Calculated properties

r²SCAN predicts that intermetallic BaPd2Ga2 in I4/mmm has a volume of 22 Å³ per atom.
r²SCAN predicts that NaEuPO4 in Cmcm has a volume of 14 Å³ per atom.
r²SCAN+rVV10 predicts that RbCuZrTeSe2 in Cmcm has a volume of 28 Å³ per atom.
r²SCAN gives Y2Zn2Al3 in Cmcm a volume of 20 Å³ per atom.
r²SCAN+rVV10 predicts that the barium scandium aluminum selenide Ba2ScAlSe5 in Cmc2_1 has a volume of 28 Å³ per atom.
r²SCAN+rVV10 gives Ru(CO)3(BF4)2·3H2O in R-3 a volume of 10 Å³ per atom. In the lab, Ru(CO)3(BF4)2·3H2O (R-3) shows a volume of 11.03 Å³/atom (diffraction).
r²SCAN+rVV10 gives the calcium magnesium selenide CaMgSe2 in Cmcm a volume of 25 Å³ per atom.
r²SCAN predicts that intermetallic MgPd9Ga2 in P4/mmm has a volume of 15 Å³ per atom.
r²SCAN predicts that LaPtCuSi2 in I-4m2 has a volume of 18 Å³ per atom.
r²SCAN+rVV10 predicts that K2SiO2(OH)2·5H2O in P2_1 has a volume of 9 Å³ per atom.
r²SCAN+rVV10 gives the sodium lead indium bromide Na2PbInBr5 in Cmc2_1 a volume of 33 Å³ per atom.
r²SCAN predicts that Ba2ZnO3 in C2/c has a volume of 18 Å³ per atom.
r²SCAN gives intermetallic MgZr5 in Cm a volume of 23 Å³ per atom.
r²SCAN+rVV10 gives C6H8N10 in P21/c a volume of 9 Å³ per atom. Measurements on C6H8N10 (P21/c) find a volume of 9.92 Å³/atom (100 K, diffraction).
r²SCAN predicts that intermetallic V6MnAl in Pm-3 has a volume of 13 Å³ per atom.
r²SCAN predicts that Ti13Fe2 in P-1 has a volume of 16 Å³ per atom.
r²SCAN gives the silver aluminum tin sulfide AgAlSnS4 in Imma a volume of 21 Å³ per atom.
r²SCAN predicts that V2Co3Ru in Cmmm has a volume of 12 Å³ per atom.
r²SCAN+rVV10 gives the strontium tin antimonide SrSnSb in P4/nmm a volume of 34 Å³ per atom.
r²SCAN+rVV10 gives KHgAsSe3 in P2_1/m a volume of 27 Å³ per atom.
r²SCAN predicts that Ba2LaMg9 in R-3m has a volume of 30 Å³ per atom.
r²SCAN predicts that BaMgGa2Al in I-4m2 has a volume of 24 Å³ per atom.
r²SCAN predicts that KH3Se2O8 in P2_1/c has a volume of 14 Å³ per atom.
r²SCAN gives Sc2HfIn in P21/m a volume of 23 Å³ per atom.
r²SCAN gives the barium magnesium silver germanide BaMg2AgGe in I4mm a volume of 26 Å³ per atom.
r²SCAN+rVV10 predicts that C14H20BN in P2_1/m has a volume of 8 Å³ per atom.
r²SCAN predicts that MgTi5N6 in C2/m has a volume of 9 Å³ per atom.
r²SCAN+rVV10 gives KTaI6 in F-43m a volume of 45 Å³ per atom.
r²SCAN predicts that the sodium gallium chromium selenide Na3GaCr2Se6 in C2/m has a volume of 21 Å³ per atom.
r²SCAN+rVV10 predicts that Eu4Cl9 in C2/c has a volume of 26 Å³ per atom.
r²SCAN gives intermetallic ScZr2Ir4Zn in R-3m a volume of 17 Å³ per atom.
r²SCAN gives cubic barium fluoride a volume of 20 Å³ per atom. Experimentally, BaF2 (Fm-3m) has a volume of 19.86 Å³/atom (diffraction).